Calculated properties

When HgAg2TeI2 (Imm2, #44) (treated as non-magnetic) is calculated with HSE06+D3, the calculated band gap is 1.61 eV.

When LuCoGe3 (Cmmm) is calculated with r²SCAN, the magnetic moment is 0.00 μB/atom.

When α-sodium metathioantimonite is calculated with G0W0 with spin-orbit coupling, the calculated band gap is 1.90 eV. In experiments on it, the optical gap is 1.73 eV (at room temperature, by diffuse reflectance, on a powder).

We ran r²SCAN on Au3Cd (P63/mmc) and found that its resistivity at 300 K is 6.7 μΩ cm.

We ran r2SCAN, of the electrons alone, at long wavelengths on NaYI4O12 (Cc, #9) and found that its birefringence is 0.076 and its refractive index is 1.957.

When Ti2CdCaO6 (R3, #146) is calculated with HSE, the calculated least direct gap is 4.39 eV.

When Pb3Cd2 (I4/mmm, #139) is calculated with a learned potential, harmonic, on a structure that the potential relaxed and DFT didn't, the lowest optical phonon at Γ (negative if imaginary) by a learned potential is 22 cm⁻¹, the highest phonon at Γ without the LO shift by a learned potential is 105 cm⁻¹, the lowest phonon among the waves that double the cell (negative if imaginary) by a learned potential is 9 cm⁻¹, the most imaginary phonon (negative, or 0 if there is none) by a learned potential is 0 cm⁻¹, the top of the phonon spectrum by a learned potential is 108 cm⁻¹ and the mean phonon frequency by a learned potential is 56 cm⁻¹.

When Si7AsH7 (Pm, #6) is calculated with r2SCAN+rVV10, the formation energy is 0.03 eV/atom.

We ran DD-r2SCANH with spin-orbit coupling on KCuAu2S2 (P21/m) and found that its excess of the least direct gap over the band gap by DD-r2SCANH is 0.41 eV.

We ran GGA-PBEsol on La2C2Te (P3121, #152) and found that its density is 6.29 g/cm³ and its states at Fermi level is 0.34 per eV per atom.

We ran Boltzmann equation in r2SCAN+rVV10 on ErOCl (P63mc, #186) (temperature: 300) and found that its mean lattice thermal conductivity at 300 K by the Boltzmann equation in r2SCAN is 13.42 W/(m K), its lattice thermal conductivity in its worst direction at 300 K by the Boltzmann equation in r2SCAN is 1.70 W/(m K), its ratio of the lattice thermal conductivity in r2SCAN with dispersion forces at 300 K in the best direction to that in the worst is 11.4, its mean width of the phonons, as a share of their frequency, in r2SCAN with dispersion forces at 300 K is 1.0 % and its share of the lattice thermal conductivity that is tunnelling between modes at 300 K by the Boltzmann equation in r2SCAN is 1 %.

When Bi2ThTe (Cmcm, #63) is calculated with rev-vdW-DF2, the density is 9.87 g/cm³, the energy above competing phases is 22 meV/atom and the states at Fermi level is 0.17 per eV per atom.

When CuAcO3 (Pm-3m, #221) is calculated with r2SCAN, for the best-conducting or the mean polarisation, the photon energy at which transitions between bands give an ε2 of 1 for the best-conducting or the mean polarisation is 0.72 eV.

When AgCa3Na2As3 (Amm2, #38) is calculated with DD-r2SCANH with spin-orbit coupling, the calculated band gap is 1.46 eV.

We ran GGA-PBEsol on YNiSi2 (Cmcm) and found that its calculated band gap is 0.00 eV.

We ran GGA-PBE on Hg2Au4Na (R-3m, #166) and found that its magnetic moment is 0.00 μB/atom.